At the r2SCAN level, substitutional zirconium on the titanium site in dolomite-type BaB₂TiO₆ (1-in-4 replacement) (remark: doubtful) shows an energy of substitution of -1.2 eV.
At the PBEsol level, chalcopyrite CuBS₂(110) (5.3 Å thick) shows a surface formation energy of 0.4 J/m2.
According to PET-MAD-S 1.6 (machine-learned potential), MoPt₂(010) (space group Immm) (7.9 Å thick) has a surface formation energy of 2.9 J/m2.
According to PBE, In2AlGaS6 (space group R3) has a density ρ of 4.236 g/cc, a mean nearest-neighbour (NN) spacing of 2.450 Å, a lattice parameter along the a axis of 6.407 Å, a c-axis length of 17.16 Å, an average bond length from Ga to its 6 closest atoms of 2.531 Å and an average bond length from Al to its 6 closest atoms of 2.463 Å.
According to RPBE, CaY₂Te₂Se₂ (space group P2/m) has a volume of 33 Å³/atom.
At the PBE level, the neutral oxygen self-interstitial in rutile-type zirconium dioxide (calculated in a cell of 24 atoms) shows a computed largest energy gap near the Fermi level of 3.655 eV and a computed occupied-unoccupied gap of 3.655 eV. In the lab, undoped ZrO2 (P21/c) shows a band gap of 5.5 eV.
At the PET-OMAD-S (machine-learned potential) level, the (11-20) surface of SnGe2SSe2 (space group P3m1) (7.9 Å film) shows a surface formation energy of 0.3 J/m2.
According to r2SCAN, substitutional phosphorus on the oxygen site in α-iron(III) oxide (P doping level: 16.7%) (remark: doubtful: two programs disagree under PBEsol) has an electronic density of states near the Fermi level (within about 0.4 eV) of 0.401 states/eV per atom.
According to PBEsol, a neutral tantalum vacancy in body-centered cubic tantalum (32 atoms per supercell, pure elements as reference) has a defect formation enthalpy ΔH_f of 3.0 eV. When Ta (Im-3m) is measured, the vacancy formation energy is 2.9 eV (by positron annihilation).
According to LDA, substitutional manganese in face-centered cubic silver (1-in-27 replacement) (remark: doubtful) has an electronic density of states near the Fermi level (within about 0.4 eV) of 0.330 states/eV per atom.
At the SevenNet-l3i5 (machine-learned potential) level, HfGe2SiO8 (space group P2/m) shows a volume of 10 Å³/atom.
At the PET-MAD-S 1.6+D3(BJ) (machine-learned potential) level, In₅P₃As₂ (space group R3m) (remark: without LO-TO splitting) shows a top zone-centre optical mode of 334 cm^-1.
According to PBE, Ba₂RuSnO₆ (space group Fm-3m) has a magnetic moment of 0.2 μ_B/atom.
At the r²SCAN+D3(BJ)-ATM level, the (100) facet of CuGaS₂ (copper gallium sulfide) (space group Pmn2₁) (3.8 Å thick) shows a surface formation energy of 0.5 J/m2.
At the PET-MAD-S 1.6 (machine-learned potential) level, CaAu₂Cd (space group Fm-3m) shows a volume of 21 Å³/atom.
At the r2SCAN level, YNaOS(11-20) (space group P3m1) (8.5 Å thick) (remark: doubtful: it includes the strain energy of another functional's geometry) shows a surface formation energy of 0.4 J/m2.
According to LDA, 2H-molybdenum ditelluride has a computed E_gap of 0.7 eV. Experimentally, MoTe2 (P63/mmc) has a band gap of 1.0 eV (2H, indirect, bulk).
At the mBJ level, a neutral N vacancy in spinel Sn3N4 (space group Fd-3m) (28-atom cell) (remark: doubtful) shows a total magnetic moment per cell of 0.484 μ_B and a max. atomic spin moment m_s of 0.080 μ_B.
According to r2SCAN, a neutral Ta-on-Mo antisite in TaMoS2Se2 (space group R3m) (24-atom cell) has an electronic density of states near the Fermi level (within about 0.4 eV) of 0.438 states/eV per atom.
According to r²SCAN+D3(BJ), a neutral tellurium vacancy (next to 2 Sn and 1 Zr) in a sheet of ZrSnTe₄ (calculated in a cell of 36 atoms) has an electronic density of states near the Fermi level (within about 0.4 eV) of 0.317 states/eV per atom.
According to r2SCAN, a (10-10)-oriented film of Hf (hafnium) (ca. 11 Å thick, outermost hafnium exchanged for tungsten) has a computed E_gap of 0.0 eV.
According to PBEsol, the (110) surface of 3C-SiC (space group F-43m) (12.3 Å film, hydrogen-capped) has a CBM depth below vacuum of 3.4 eV.
According to PET-MAD-S 1.6+D3(BJ) (machine-learned potential), beta-Si3N4 (space group P63/m) has a volume of 10 Å³/atom. Experimentally, it has a volume of 10.42 Å³/atom (diffraction).
At the PBEsol level, NiPt(10-10) (space group R-3m) (5.4 Å thick) shows an electronic density of states near the Fermi level (within about 0.2 eV) of 1.619 states/eV per atom, a spin polarization around the Fermi energy of -58.75 % and a max. atomic spin moment m_s of 0.904 μ_B.
At the PBEsol level, MgAl₂(10-11) (space group P-3m1) (10.1 Å thick) shows a vacuum work function of 3.9 eV.
At the PBE+D2 level, an atomically thin sheet of NbOBrI (space group C2) (2L) shows an E_vac − E_VBM of 5.5 eV.
According to PBE, substitutional lithium in a sheet of C (carbon) (Li doping level: 2.08%) (remark: doubtful) has a vacuum work function of 4.4 eV.
According to LDA, La5Y3O8H8 (space group P-4m2) has a directional harmonic mean hole mass ⟨1/m_h*⟩⁻¹ of 0.861 mₑ.
According to PBEsol, CdZn₂Te₃(11-20) (space group P3m1) (8.9 Å thick) has a CBM depth below vacuum of 3.7 eV.
At the PBEsol level, an atomically thin sheet of Zr₂Sn₂S₄TeSe₃ (remark: doubtful) shows a vacuum work function of 5.8 eV.
According to LDA, an atomically thin sheet of Bi₂OS₂ (space group P4/nmm) (2L) (remark: doubtful: the k-points may have missed a band edge, or a crossing of bands) has a computed E_gap of 0.6 eV. Experiment gives Bi2OS2 (P4/nmm) an optical gap of 0.99 eV (from a Tauc plot that assumes a direct transition, at an unstated temperature, by diffuse reflectance, on a powder).
At the PBEsol level, a neutral arsenic antisite on the phosphorus site (site 3 of 3) in a sheet of AsP (36-atom supercell, P-rich conditions) shows a defect formation enthalpy ΔH_f of -0.2 eV.